Computed values

GW (G₀W₀@PBEsol) predicts that rock-salt magnesium oxide has a calculated VBM–CBM gap of 7.2 eV. As measured, it has a band gap of 7.8 eV (rock-salt, approximate).
BLYP gives CaZn2P2 (space group P-3m1) (-3% uniaxial strain along [0001]) a calculated VBM–CBM gap of 0.6 eV.
HSE06 gives cubic lithium sulfide (sheared by +4.5% between the [110] and [001] axes) a calculated VBM–CBM gap of 4.3 eV.
PBEsol predicts that O3-NaScO2 (space group No. 166) (+1% isotropic strain within the (0001) plane) has a calculated VBM–CBM gap of 4.1 eV.
r2SCAN gives hexagonal intermetallic InPd (space group No. 187) a calculated VBM–CBM gap of 0.0 eV. Experiment gives InPd (B2, Pm-3m) a band gap of 0 eV (a metal, no gap).
GLLB-SC gives wurtzite ZnS (space group P63mc) (+2% biaxial strain in the (0001) plane) a calculated VBM–CBM gap of 3.7 eV. Experiment gives unstrained ZnS (2H, P63mc) a band gap of 3.91 eV (2 K, gap at Gamma).
PBEsol predicts that trigonal TaRuCN (space group No. 156) has a calculated VBM–CBM gap of 0.0 eV.
PBEsol predicts that hexagonal zinc telluride (space group No. 186) (-1.2% isotropic strain within the (0001) plane) has a calculated VBM–CBM gap of 1.3 eV. When ZnTe (P63mc) is measured, the band gap is 2.3 eV (nanostructure, micro-photoluminescence of single nanowires at room temperature).
LDA gives BeTe (space group F-43m) (at 6 GPa) a calculated VBM–CBM gap of 1.5 eV. Measurements on BeTe (F-43m) at ambient pressure find a band gap of 2.8 eV.
PBE predicts that diamond-cubic germanium (under 6 GPa pressure) has a calculated VBM–CBM gap of 0.3 eV.
RPBE predicts that rock-salt zirconium nitride (under 2.5 GPa pressure) has a calculated VBM–CBM gap of 0.0 eV. Measurements on ZrN (Fm-3m) at ambient pressure find a band gap of 0 eV (a metal, no gap).
HSE06@PBE predicts that dolomite CaMgC2O6 ((0001)-plane biaxial strain: -3%, cell clamped out of plane) has a calculated VBM–CBM gap of 7.3 eV.
r2SCAN predicts that TiVC (space group R3m) has a calculated VBM–CBM gap of 0.0 eV.
GW (G₀W₀@PBE) gives cubic CsO4Cl (space group No. 216) a calculated VBM–CBM gap of 8.7 eV.
HSE06@PBE predicts that cubic boron nitride (BN) (space group No. 216) has a calculated VBM–CBM gap of 5.9 eV. Experiment gives BN (F-43m) a band gap of 6.4 eV (cubic).
r2SCAN+rVV10 predicts that antifluorite Rb2S (space group Fm-3m) (at 2 GPa) has a calculated VBM–CBM gap of 2.5 eV.
PBE+SOC gives cubic intermetallic LuAl2 (space group No. 227) (in the YAl2 lattice) a calculated VBM–CBM gap of 0.0 eV. As measured, unstrained LuAl2 (Fd-3m) has a band gap of 0 eV (a metal, no gap).
HSE06 gives rock-salt silver bromide (space group No. 225) (under 2 GPa pressure) a calculated VBM–CBM gap of 1.8 eV. Measurements on AgBr (Fm-3m) at ambient pressure find a band gap of 2.5 eV (powder, UV-vis diffuse reflectance).
revTPSS gives tetragonal LaBi2O4Cl (space group No. 123) a calculated VBM–CBM gap of 1.2 eV. Experiment gives LaBi2O4Cl (P21/c) a band gap of 2.79 eV (powder, optical absorption edge).
LAK predicts that beta-lead dioxide (under 3 GPa pressure) has a calculated VBM–CBM gap of 0.0 eV. In experiments on PbO2 (β, P42/mnm) at ambient pressure, the optical gap is 1.7 eV.
GW (G₀W₀@PBE) predicts that B1 barium selenide (+1% isotropic strain within the (001) plane) has a calculated VBM–CBM gap of 3.0 eV. As measured, unstrained BaSe (Fm-3m) has a band gap of 3.7 eV.
HSE06@PBE gives trigonal B2NP (space group No. 156) (+2.4% strain applied along the [1-100] axis) a calculated VBM–CBM gap of 1.1 eV.
PBEsol gives GaAlN2 (space group R3m) (-0.8% biaxial strain in the (0001) plane) a calculated VBM–CBM gap of 2.7 eV.
LDA gives trigonal zirconium niobium carbide (ZrNb2C3) (space group No. 164) (in the TaNb2C3 lattice) a calculated VBM–CBM gap of 0.0 eV.